Computed values

According to r2SCANh, NiAs-type MnSe has a calculated band gap of 2.13 eV. As measured, MnSe (NaCl type, Fm-3m) has a band gap of 2.5 eV.
According to r2SCAN+rVV10, CdLa₂Te₄ (Fd3̄m) has a formation energy of -1.38 eV per atom.
At the r2SCAN+rVV10 level, NaHoF4 (P3) shows a formation energy of -4.10 eV per atom. In experiments on NaHoF4 (alloy, P-6), the formation enthalpy is -2308 kJ/mol (298 K, oxide melt solution calorimetry).
At the HSE06 level, ZnYKO₃ (P6₃mc) shows a formation energy of -2.38 eV per atom.
At the r2SCAN+rVV10 level, CaS (F-43m) shows a net magnetic moment of 0.00 μB per atom.
According to PBE, cubic Ti₂C has a shear modulus of 79 GPa and a Young's modulus of 200 GPa.
At the PBE level, CsH₄IF₄ (I4̄) shows a formation energy of -1.58 eV per atom.
According to r²SCAN, W₁₁Pr₄Ra₉O₄₈ (P1) (spin-restricted) has a formation energy of -2.90 eV per atom.